DFT results

- wurtzite GaAs (space group P63mc), (11-20) surface, 6.0 Å film: PBE+D4 E_vac − E_CBM 4.4 eV; vs measured: GaAs (cubic, F-43m): electron affinity = 4.07 eV
- In3AlAs2PSb (space group Amm2): r2SCAN+D3(BJ) calculated band-gap energy 0.4 eV
- InGa2Sb3 (space group I-4m2): DFT (PBEsol) average volume per atom 31 Å3/atom
- Sr4ZrSn3O12 (space group P4/m): DFT (PBEsol) (remark: doubtful: it includes the strain energy of another functional's geometry) E_mix (ref. SrSnO3 and SrZrO3, both I4/mcm) -12.12 meV per atom
- InGaAlAs3 (space group Cm), neutral missing As atom (next to 2 Al and 2 In), 36-atom supercell, referenced to the pure elements: r2SCAN+D3(BJ)-ATM ΔEf 3.3 eV
- Ge6SiC (space group P3m1), (11-20) face, 3.8 Å slab: DFT (r2SCAN) (remark: doubtful: it includes the strain energy of another functional's geometry) specific surface energy 0.7 J/m2
- ZnIn2S4, Bi substituting for Zn in a sheet, under +1.2% of biaxial strain in its plane, 1 in 4: PBE+D3(BJ) lattice parameter along the a axis 3.962 Å, thickness d from the bottommost to the topmost atom 9.765 Å, average bond length at the dopant site (3 nearest neighbors) 2.635 Å, per-atom area change ΔA/A0 0.000 %
- K2PdC2 (space group P-3m1), neutral missing C atom, 30 atoms/cell: DFT (PBEsol) net spin magnetization integrated over the cell 2 μB, largest on-site spin moment 1.296 μB
- α-tin selenide, two-dimensional (2D) nanosheet, number of layers: 3: DFT (LDA) E_vac − E_CBM 3.9 eV; vs measured: SnSe (orthorhombic (GeS-type, Pnma)): electron affinity = 4.03 eV ((100) face, photoemission plus optical absorption)
- GeSi2O6 (space group C2), Sb substituting for Ge, 1 in 4: DFT (PBE) net spin magnetization integrated over the cell 1 μB, largest on-site spin moment 0.218 μB
- WVO4 (space group Cmmm), (100) face, 13.3 Å slab: DFT (PBE) total magnetic moment per atom 0.3 μB/atom
- BP (boron phosphide), slab cut parallel to the (110) plane, approximately 10 Å thick: HSE06@PBE ionization potential 6.0 eV